| Compound | Symmetry | System | Method | Remark | Result | observed |
|---|---|---|---|---|---|---|
| WNiAl10 | P312 | - | PET-OMat-S (machine-learned potential) | - | C44 41.55 GPa | - |
| LiMg | P4/mmm | - | PET-OMAD-S (machine-learned potential) | doubtful | C44 27.76 GPa; isotropic Poisson ratio (VRH) 0.246; isotropic aggregate V$_P$ 5.910 km s⁻¹; polycrystalline transverse sound velocity 3.429 km s⁻¹; θ$_D$^el 418.7 K | - |
| Sc2AlN3 | I4/mmm | - | PBEsol | - | C44 182.9 GPa; isotropic Poisson ratio (VRH) 0.195; isotropic aggregate V$_P$ 10.18 km s⁻¹; polycrystalline transverse sound velocity 6.264 km s⁻¹; θ$_D$^el 943.5 K | - |
| ScGaO$_3$ | R3c | - | PET-OMAD-S (machine-learned potential) | - | C44 78.18 GPa | - |
| KCdSb | P4/nmm | - | PET-OMAD-S (machine-learned potential) | - | C44 10.28 GPa; isotropic Poisson ratio (VRH) 0.264; isotropic aggregate V$_P$ 2.858 km s⁻¹; polycrystalline transverse sound velocity 1.619 km s⁻¹; θ$_D$^el 170.7 K | longitudinal speed of sound 2.688 km/s (tetragonal, ceramic, 300 K, ultrasonic echometer), transverse speed of sound 1.565 km/s (tetragonal, ceramic, 300 K, ultrasonic echometer) |
| NiS | P42/mmc | on the lattice of PtS | PET-OMat-S (machine-learned potential) | - | C44 28.99 GPa; isotropic Poisson ratio (VRH) 0.213; isotropic aggregate V$_P$ 4.554 km s⁻¹; polycrystalline transverse sound velocity 2.749 km s⁻¹; θ$_D$^el 339.0 K | unstrained NiS (phase not stated): Debye temperature 287 K (calorimetric, from heat capacity near 40 K, apparently counted per formula unit rather than per atom) |
| Y2Sc5GaN8 | P4/mmm | - | PET-MAD-S 1.6 (machine-learned potential) | - | C44 136.8 GPa; isotropic Poisson ratio (VRH) 0.196; isotropic aggregate V$_P$ 8.460 km s⁻¹; polycrystalline transverse sound velocity 5.203 km s⁻¹; θ$_D$^el 745.8 K | - |
| WMo2N3 | P-6m2 | - | PET-MAD-S 1.6 (machine-learned potential) | - | C44 233.3 GPa; isotropic Poisson ratio (VRH) 0.261; isotropic aggregate V$_P$ 6.819 km s⁻¹; polycrystalline transverse sound velocity 3.877 km s⁻¹; θ$_D$^el 595.6 K | - |
| Ta$_8$C$_5$ | R$\bar{3}$m | - | SevenNet-0 (machine-learned potential) | - | C44 95.33 GPa | - |
| Ti | Fm-3m | - | PBEsol | - | C44 59.22 GPa; Drude plasma energy ħω_p averaged over directions 6.077 eV; ⟨ρλ⟩ (orientational average) 5.211 10⁻¹⁶ Ω m²; isotropic Poisson ratio (VRH) 0.353; isotropic aggregate V$_P$ 5.865 km s⁻¹; polycrystalline transverse sound velocity 2.796 km s⁻¹ | Ti (P63/mmc): plasma energy 2.52 eV (Drude fit by eye to infrared optical constants), Poisson's ratio 0.32 (298 K), longitudinal speed of sound 6070 m/s (298 K); Ti (phase not stated): transverse speed of sound 3125 m/s (polycrystal, 293 K, isotropic, unbounded solid) |
| ordered In$_{0.25}$Ga$_{0.75}$Se$_{0.5}$S$_{0.5}$ | P3m1 | - | PET-OMat-S+D3(BJ) (machine-learned potential) | - | C44 10.21 GPa; isotropic Poisson ratio (VRH) 0.251 | - |
| Bi$_2$Te$_3$ | R$\bar{3}$m | - | GFN1-xTB (tight binding) | - | C44 33.85 GPa; isotropic Poisson ratio (VRH) 0.366 | C44 25 GPa (Brillouin scattering near the c axis) |
| In2PSb | P3m1 | - | PBE | - | C44 18.79 GPa | - |
| Be$_3$MgS$_2$Se$_2$ | R3m | - | PET-OMat-S (machine-learned potential) | - | C44 22.12 GPa | - |
| ZnIn2S4 | I-4 | - | SevenNet-l3i5 (machine-learned potential) | - | C44 22.98 GPa; isotropic Poisson ratio (VRH) 0.285; isotropic aggregate V$_P$ 3.724 km s⁻¹; polycrystalline transverse sound velocity 2.043 km s⁻¹; θ$_D$^el 231.8 K | - |
| HfMoN2 | P-6m2 | - | SevenNet-0 (machine-learned potential) | - | C44 80.19 GPa; isotropic Poisson ratio (VRH) 0.369; isotropic aggregate V$_P$ 5.633 km s⁻¹; polycrystalline transverse sound velocity 2.569 km s⁻¹; θ$_D$^el 392.7 K | - |
| GdYPt$_2$Bi$_2$ | R3m | - | PET-OMat-S (machine-learned potential) | - | C44 39.95 GPa; isotropic Poisson ratio (VRH) 0.289; isotropic aggregate V$_P$ 3.502 km s⁻¹; polycrystalline transverse sound velocity 1.907 km s⁻¹; θ$_D$^el 214.3 K | - |
| ordered RuGe$_{0.125}$Si$_{0.875}$ | R3 | - | MACE-MPA-0 (machine-learned potential) | - | C44 99.85 GPa; isotropic Poisson ratio (VRH) 0.245; isotropic aggregate V$_P$ 6.276 km s⁻¹; polycrystalline transverse sound velocity 3.649 km s⁻¹; θ$_D$^el 508.1 K | - |
| fluorite-type CoSi$_2$ | - | - | PBEsol | - | C44 93.59 GPa | C44 84 GPa (single crystal, 298 K, ultrasonic) |
| Li$_4$PdCdGa$_2$ | R3m | - | PET-OMAD-S (machine-learned potential) | - | C44 23.37 GPa | - |
| Sc$_2$BiO$_4$I | P4/mmm | - | MACE-MPA-0 (machine-learned potential) | - | C44 9.94 GPa | - |
| HfNbN$_2$ | P$\bar{6}$m2 | - | PET-OMat-S (machine-learned potential) | - | C44 122.0 GPa; isotropic Poisson ratio (VRH) 0.279; isotropic aggregate V$_P$ 6.647 km s⁻¹; polycrystalline transverse sound velocity 3.683 km s⁻¹; θ$_D$^el 545.0 K | - |
| AlSb | I$\bar{4}$m2 | - | PET-OMAD-S (machine-learned potential) | doubtful: the cell is unstable against strain in DFT | C44 24.69 GPa | - |
| MgSiO3 | R32 | - | MACE-MPA-0 (machine-learned potential) | - | C44 117.6 GPa; isotropic Poisson ratio (VRH) 0.260; isotropic aggregate V$_P$ 9.837 km s⁻¹; polycrystalline transverse sound velocity 5.600 km s⁻¹; θ$_D$^el 893.4 K | MgSiO3 (Pbca): Debye temperature 732 K (single crystal, from elastic constants, mean sound speed from measured single-crystal elastic constants); MgSiO3 (bridgmanite, Pnma): longitudinal speed of sound 10.94 km/s, transverse speed of sound 6.69 km/s; MgSiO3 (orthorhombic): Poisson's ratio 0.216 (single crystal, 298 K, Hill average from single-crystal elastic constants, Brillouin scattering) |